{"formula": "monoclinic Ba3V4O9", "sg": "C2", "xc": "PBE+U", "volume [Å³ per atom]": 13.6}
{"formula": "Fe8Co7Ni", "sg": "P4/mmm", "case": "-1% biaxial strain in the (001) plane", "xc": "GGA-PBE", "volume [Å³ per atom]": 11.4}
{"formula": "orthorhombic Si3Ge2C3", "sg": "Cmm2", "xc": "GGA-PBE", "volume [Å³ per atom]": 13.6}
{"formula": "1T-PtTe2", "xc": "GGA-PBEsol", "volume [Å³ per atom]": 25.2, "experiment": "volume = 24.43 Å³/atom (diffraction)"}
{"formula": "cubic InBaH3", "sg": "Pm-3m", "xc": "r²SCAN", "volume [Å³ per atom]": 16.0}
{"formula": "hcp Zn", "case": "(11-20) biaxial strain, ε = +1.5%", "xc": "SevenNet-l3i5 (machine-learned potential)", "volume [Å³ per atom]": 15.7, "experiment": "unstrained Zn (P63/mmc): volume = 15.21 Å³/atom (diffraction)"}
{"formula": "HfAl", "sg": "P-6m2", "case": "-2% uniaxial strain along [1-100]", "xc": "PET-OMat-S (machine-learned potential)", "volume [Å³ per atom]": 19.5}
{"formula": "trigonal Si6C5Ge", "sg": "P31m", "xc": "r²SCAN", "volume [Å³ per atom]": 11.8}
{"formula": "MgAg5Cd4", "sg": "P4/mmm", "case": "-3% biaxial strain in the (110) plane", "xc": "PET-OMAD-S (machine-learned potential)", "volume [Å³ per atom]": 17.3}
{"formula": "antifluorite Rb2Te", "sg": "Fm-3m", "xc": "r²SCAN", "volume [Å³ per atom]": 52.2}
{"formula": "hexagonal IrCuAl6", "sg": "P-6m2", "case": "under 2.5 GPa", "xc": "PET-MAD-S 1.6 (machine-learned potential)", "volume [Å³ per atom]": 15.0}
{"formula": "CoCu5Sn6", "sg": "R-3", "case": "+1.5% biaxial strain in the (0001) plane", "xc": "SevenNet-l3i5 (machine-learned potential)", "volume [Å³ per atom]": 19.1}